Cr1 Ge1 Mn1 P1 [P3m1] by DFT (PBEsol) (remark: not the ground state) -> energy of formation -0.3 eV/atom
CaMnTe2 [C2/m], -2.25% uniaxial strain along [010], other dimensions held by revPBE -> net moment 0.0 μB/atom
C8 Ge1 Si7 [Pm] by DFT (PBEsol) -> computed smallest direct gap 1.944 eV
Li2HOI [Pnma] by SevenNet-l3i5 (machine-learned potential) -> volume 20 Å³/atom; vs lab value: volume 19.12 Å³/atom (diffraction)
Ge1 Si2 Sn1 [P3m1], -2.25% uniaxial strain along [1-100], other dimensions held by PET-OMAD-S (machine-learned potential) -> lowest optical phonon at the zone centre (negative if imaginary) 45.23 cm⁻¹
Ag1 Au1 Se1 [Cmcm], on the lattice of AgAuS by optB88-vdW (remark: doubtful: it relaxed to a cell whose proportions differ from the given one's by over 8%; without LO-TO splitting) -> top optical phonon 224 cm-1
Pd3Al [Pm-3m] by SevenNet-l3i5 (machine-learned potential) -> volume 15 Å³/atom
GeSiN2O [Cc] by DFT (PBEsol) -> computed band gap 3.8 eV
AlGaP2 [R3m] by PET-OMat-S (machine-learned potential) -> elastic constant C44 43.38 GPa
Sn2HfGeN4 [Cm], +1.5% uniaxial strain along [100] by DFT (PBE) -> mean electron mass 0.51 m_e
Fe4 S2 Se1 Te1 [P-6m2] by MACE-MPA-0 (machine-learned potential) -> energy of formation 0.0 eV/atom
Al1 Co2 Ta1 [P4/mmm] by DFT (PBE) (remark: without LO-TO splitting) -> top optical phonon 335 cm-1
Ba2TiSnO6 [P4mm], -1% biaxial strain in the (001) plane by DFT (PBE) -> energy relative to the unstrained cell 2.673 meV/atom, mean in-plane stress, positive in tension -2.936 GPa
LaLuAl2O6 [P-3m1] by SevenNet-l3i5 (machine-learned potential) -> volume 13 Å³/atom
calcium fluoride (CaF<sub>2</sub>) [P4/mmm] by PW91 -> computed smallest direct gap 5.790 eV; vs lab value: CaF2 (Fm-3m): smallest direct gap 12.1 eV (far-UV reflectance)
Mg2ZnCl6, sheet by DFT (PBEsol) -> electron affinity 3.3 eV
L10 NiFe, +1.5% uniaxial strain along [001] by EAM (force field) -> volume 10 Å³/atom; vs lab value: unstrained NiFe (P4/mmm): volume 11.49 Å³/atom (diffraction)
Ge1 In2 O7 Si1 [Cm], +2% uniaxial strain along [010], other dimensions held by HSE06@PBE -> computed smallest direct gap 4.069 eV
Al1 Bi3 Fe2 O9 [Cmmm] by r2SCAN meta-GGA (remark: doubtful: it includes the strain energy of another functional's geometry) -> energy of formation -1.6 eV/atom
Al1 In2 N4 Sc1 [Cm] by DFT (PBE) -> transverse speed of sound in a polycrystal 3.377 km/s, elastic Debye temperature 464.3 K
CdZn5STe5 [P3m1] by DFT (PBEsol) (remark: doubtful: the gap is so narrow that the bands may be inverted) -> mean electron mass 0.10 m_e
CsSnF3 [Pm-3m] by DFT (PBEsol) -> volume 21 Å³/atom; vs lab value: CsSnF3 (P21/c): volume 22.72 Å³/atom (296 K, diffraction)
Mn2ZrTiO6 [R3] by SevenNet-0 (machine-learned potential) (remark: without LO-TO splitting) -> top optical phonon 605 cm-1
GeSi3C3Sn [P3m1], at 3 GPa by rev-vdW-DF2 -> lattice constant a 3.192 Å, lattice constant c 25.15 Å, density 4.663 g/cm³, mean distance to the nearest neighbour 1.991 Å, shortest distance from Sn to its first shell of neighbours 2.044 Å, longest distance from Sn to its first shell of neighbours 2.251 Å